Computed values

Formula, Symmetry, System, Theory, Result, experiment
columbite-type stannic oxide, -, -2.4% uniaxial strain along [001], hybrid DFT (HSE06), cell length a 4.786 Å; length of lattice vector b 5.760 Å; c lattice constant 5.106 Å; ρ_calc 7.111 g/cc; mean NN distance 2.027 Å; shortest center-to-vertex distance in the Sn coordination polyhedron 2.027 Å, "SnO2 (Pbcn): a = 4.714, b = 5.727, c = 5.214 Å (powder, X-ray diffraction, on the paper's own axes); unstrained SnO2 (tetragonal, P42/mnm): density 6950 kg/m³ (293 K)"
Cu2Se3, Cmcm, +1.6% biaxial strain in the (010) plane, r2SCAN+rVV10, cell length a 6.394 Å; length of lattice vector b 12.55 Å; c lattice constant 5.367 Å; ρ_calc 5.612 g/cc; mean NN distance 2.405 Å; shortest center-to-vertex distance in the Cu coordination polyhedron 2.444 Å, -
Ga3In2P4Sb, R3m, -4.5% uniaxial strain along [11-20], DFT (r2SCAN), cell length a 4.083 Å; c lattice constant 50.51 Å; ρ_calc 4.828 g/cc; mean NN distance 2.417 Å; shortest center-to-vertex distance in the In coordination polyhedron 2.501 Å; maximum first-shell In–neighbour separation r_max 2.558 Å, -
Hf3InO, Cmcm, -, DFT (r2SCAN), cell length a 3.264 Å; length of lattice vector b 11.49 Å; c lattice constant 9.384 Å; ρ_calc 12.57 g/cc; mean NN distance 2.385 Å; shortest center-to-vertex distance in the In coordination polyhedron 2.938 Å, -
Bi2Ba, P21/m, -, DFT (r2SCAN), cell length a 5.305 Å; length of lattice vector b 4.621 Å; c lattice constant 9.650 Å; ρ_calc 7.985 g/cc; mean NN distance 3.274 Å; interaxial angle β in the conventional cell 102.5 degrees, -
HfZrTa2NbC5, Imm2, +1.5% biaxial strain in the (001) plane, DFT (r2SCAN), cell length a 3.263 Å; length of lattice vector b 4.611 Å; c lattice constant 15.96 Å; ρ_calc 10.85 g/cc; mean NN distance 2.262 Å; shortest center-to-vertex distance in the Ta coordination polyhedron 2.243 Å, -
ZrMgLiNaSe4, P2/m, -, hybrid DFT (HSE06), cell length a 6.712 Å; length of lattice vector b 3.895 Å; c lattice constant 7.057 Å; ρ_calc 4.387 g/cc; mean NN distance 2.740 Å; interaxial angle β in the conventional cell 108.8 degrees, -
NiYS3, Pnma, -1% biaxial strain in the (001) plane, DFT (PBEsol), cell length a 6.790 Å; length of lattice vector b 8.799 Å; c lattice constant 5.647 Å; ρ_calc 4.799 g/cc; mean NN distance 2.380 Å; shortest center-to-vertex distance in the Ni coordination polyhedron 2.288 Å, -
CH7N3O3, P21/c, -, HSE06+D3, cell length a 3.712 Å; length of lattice vector b 11.36 Å; c lattice constant 11.16 Å; ρ_calc 1.559 g/cc; mean NN distance 1.108 Å; interaxial angle β in the conventional cell 99.31 degrees, -
Sc5SeS4, R-3m, -, DFT (r2SCAN), cell length a 3.716 Å; c lattice constant 45.62 Å; ρ_calc 3.944 g/cc; mean NN distance 2.606 Å, -
C12H4I4O2S4, P-1, -, r2SCAN+rVV10, cell length a 6.864 Å; length of lattice vector b 7.450 Å; c lattice constant 9.740 Å; ρ_calc 3.141 g/cc; mean NN distance 1.426 Å; shortest center-to-vertex distance in the H coordination polyhedron 1.081 Å, "a = 7.1, b = 7.729, c = 9.751 Å (single crystal, 300 K, synchrotron single-crystal X-ray diffraction, on the paper's own axes)"
Al2GaInSb4, P222, -, DFT (r2SCAN), cell length a 3.185 Å; length of lattice vector b 7.808 Å; c lattice constant 7.892 Å; ρ_calc 6.138 g/cc; mean NN distance 2.833 Å; shortest center-to-vertex distance in the Al coordination polyhedron 2.776 Å, -
HfW2O8, P-3m1, -, rev-vdW-DF2, cell length a 5.909 Å; c lattice constant 5.891 Å; ρ_calc 6.284 g/cc; mean NN distance 1.810 Å, -
Sb3S3O2, I4/mmm, -4.5% biaxial strain in the (001) plane, r2SCAN+D3(BJ), cell length a 3.647 Å; c lattice constant 42.75 Å; ρ_calc 5.763 g/cc; mean NN distance 2.297 Å; shortest center-to-vertex distance in the Sb coordination polyhedron 2.222 Å; maximum first-shell Sb–neighbour separation r_max 2.617 Å, -
AuSmGe, Cmc21, -, DFT (PBEsol), cell length a 4.436 Å; length of lattice vector b 7.688 Å; c lattice constant 7.697 Å; ρ_calc 10.63 g/cc; mean NN distance 2.752 Å, -
Ba2IrO4, I4/mmm, -, DFT (r2SCAN), cell length a 4.009 Å; c lattice constant 13.36 Å; ρ_calc 8.210 g/cc; mean NN distance 2.213 Å; shortest center-to-vertex distance in the Ba coordination polyhedron 2.679 Å; maximum first-shell Ba–neighbour separation r_max 2.838 Å, "a = 4.03, c = 13.333 Å (K2NiF4-type layered perovskite, tetragonal)"